When Bi₂In₃Ba₂ (C2/m, monoclinic) is calculated with GGA-PBEsol, the lattice parameter a is 12.00 Å, the b lattice parameter is 5.276 Å, the c lattice constant is 7.550 Å, the ρ is 7.500 g/cm³, the average nearest-neighbor distance is 3.173 Å and the β angle of the conventional unit cell is 106.1 °.
In experiments on CdCN2 (R-3m), the volume is 13.10 Å³/atom (diffraction). When CdCN₂ (R3̄m, rhombohedral) is calculated with LDA, the average volume per atom is 12.7 Å³ per atom.
We ran GGA-PBEsol on a (101̄1) thin film of Sn₄Pd₂Ir (about 11 Å thick, orientation given in the ordered crystal's axes, with germanium in place of the outermost tin) and found that its average nearest-neighbor distance is 2.601 Å, its thickness t measured between outermost atomic centres is 8.403 Å and its first-neighbor distance from a substitutional site to the film's host atoms is 2.435 Å.
When the (112̄0) Ti₂Ge surface (P6₃/mmc, hexagonal) (13.4 Å thick) is calculated with GGA-PBEsol, the surface energy σ is 1.88 J m⁻².
When the point defect N(O) in ordered Mg₀.₇₅Zn₀.₂₅O (P4̄3m, cubic) (1-in-16 replacement) is calculated with r2SCAN+D3(BJ), the computed largest energy gap near the Fermi level is 2.316 eV and the computed HOMO-LUMO gap is 0.000 eV.
When an atomically thin sheet of orange HgI₂ (I4₁/amd, tetragonal) (2-layer stack) is calculated with LDA, the ionization potential is 6.31 eV.
We ran r²SCAN on Mn₃TaTi₂ (P4/mmm, tetragonal) and found that its density of states within about 0.2 eV of the Fermi energy is 0.915 states/eV per atom.
When Zn₂AgAu₂Sr (P3̄m1, trigonal) is calculated with r2SCAN+SOC, the density of states within about 0.2 eV of the Fermi energy is 0.328 states/eV per atom.
When Ga₂AlIr₂La₂ (Cm, monoclinic) is calculated with GGA-PBEsol, the bulk modulus B0 is 108 GPa.
When the point defect Br(O) (site 2 of 4) in Ga₂CuInO₄ (P1̄, triclinic) (1-in-16 replacement) is calculated with BEEF-vdW, the density of states within about 0.4 eV of the Fermi energy is 0.113 states/eV per atom.
We ran r2SCAN+D4 on ordered Cd₀.₂Zn₀.₈S (Imm2, orthorhombic) and found that its hole effective mass mh* harmonically averaged over directions is 0.471 m0.
We ran TASK on the (111) ThCs₂Cl₆ surface (Fm3̄m, cubic) (6.2 Å thick) and found that its ionization potential is 7.63 eV.
When AlCoY₂ (P4/mmm, tetragonal) is calculated with PBEsol+DMFT, the highest long-lived on-site d-electron moment in the paramagnetic (PM) phase is 0.745 μ_B and the maximum short-time (τ = 0) d-shell moment is 1.597 μ_B.
We ran r2SCAN+D3(BJ)-ATM on the (112̄0) AuLaO surface (R3̄m, rhombohedral) (8.1 Å thick) and found that its surface energy σ is 0.87 J m⁻².
We ran PET-OMAD-S (machine-learned potential) on a neutral Se-on-Sn antisite (site 1 of 2) in TaSn3Se8 (P-3m1) (36-atom cell, from the pure elements) (remark: doubtful: it includes the strain energy of another functional's geometry) and found that its ΔEf is 1.37 eV.
We ran GGA-PBEsol on the (101̄0) Y₃PTe₂ surface (P3̄m1, trigonal) (14.3 Å thick) and found that its work function is 3.38 eV.
When the neutral point defect Ga(Al) (site 3 of 3) in Al₃GaIn₃N₇ (Cm, monoclinic) (42-site supercell, all Δμ = 0 relative to the elemental phases) is calculated with GGA-PBEsol, the ΔEf is 1.71 eV.
When the point defect Mo(Mg) in normal spinel Al₂MgO₄ (1-in-8 replacement) is calculated with GGA-PBEsol, the cell spin magnetic moment is 4 μ_B and the maximum spin magnetic moment on a single atom is 2.210 μ_B.
We ran r²SCAN on BaBF₅ (Pmn2₁, orthorhombic) and found that its enthalpy of formation is -3.65 eV/atom.
We ran PET-OMat-S (machine-learned potential) on Sn₄Pb₄S₄TeSe₃ (Cm, monoclinic) and found that its enthalpy of formation is -0.46 eV/atom.
When the neutral point defect V(Sc) (site 1 of 2) in Sc₃AsTe₂ (C2/c, monoclinic) (36-site supercell, all Δμ = 0 relative to the elemental phases) is calculated with PET-OMAD-S (machine-learned potential), the ΔEf is 1.63 eV.
When the (110) ordered In₀.₅Al₀.₅P surface (I4̄2d, tetragonal) (6.0 Å thick) is calculated with GGA-PBEsol, the electron affinity is 4.85 eV.
We ran GGA-PBEsol on As substituting for Si in Sr3SiO (Pnma) (1 in 8) (remark: doubtful) and found that its cell spin magnetic moment is 0.254 μ_B and its maximum spin magnetic moment on a single atom is 0.005 μ_B.
We ran BEEF-vdW on a neutral Rh vacancy (5-fold site) in LaRh2P2 (I4/mmm) (30-atom cell, from the pure elements) (remark: doubtful: it includes the strain energy of another functional's geometry) and found that its ΔEf is 2.02 eV.